With LAK, we obtain for Sn3ZrSe8 (P-3m1, trigonal) (remark: doubtful: it includes the strain energy of another functional's geometry) a formation energy from the elements of -0.57 eV atom⁻¹. With PET-MAD-S 1.6 (machine-learned potential), we obtain for an ultrathin sheet of Pt3Se4S2 a formation energy from the elements of -0.44 eV atom⁻¹. Calculations on an ultrathin sheet of ZrTe2 (P-3m1, trigonal) (1L nanosheet) with LDA yield a formation energy from the elements of -0.86 eV atom⁻¹. With PET-OMAD-S (machine-learned potential), we obtain for Hg2MgS2Se (P3m1, trigonal) a formation energy from the elements of -0.57 eV atom⁻¹. Calculations on AlAs with PET-OMat-S (machine-learned potential) yield a formation energy from the elements of -0.48 eV atom⁻¹. Measurements on it find a formation enthalpy of -120 kJ/mol (298 K, thermochemical tables). With PBE, we obtain for Al6SbP2As3 (P31m, trigonal) a formation energy from the elements of -0.49 eV atom⁻¹. With PBE+D3(BJ), we obtain for Bi2Sb6Se5STe6 (Pm, monoclinic) a formation energy from the elements of -0.23 eV atom⁻¹. Calculations on an ultrathin sheet of SnZrSe2S2 with PBE (remark: doubtful: it includes the strain energy of another functional's geometry) yield a formation energy from the elements of -0.82 eV atom⁻¹. With PET-MAD-S 1.6 (machine-learned potential), we obtain for alpha-GeS (remark: doubtful: it includes the strain energy of another functional's geometry) a formation energy from the elements of -0.26 eV atom⁻¹. When it is measured, the formation enthalpy is -69 kJ/mol (orthorhombic). With r2SCAN, we obtain for ordered Na2S0.5Se0.5 (P4/mmm, tetragonal) a formation energy from the elements of -1.28 eV atom⁻¹. Calculations on ordered Mo0.5W0.5Se2 (C2/m, monoclinic) with PBE (remark: doubtful: it includes the strain energy of another functional's geometry) yield a formation energy from the elements of -0.60 eV atom⁻¹. Calculations on Rb2Cd8AsP5 (P2/m) with PBE yield a formation energy from the elements of -0.21 eV atom⁻¹.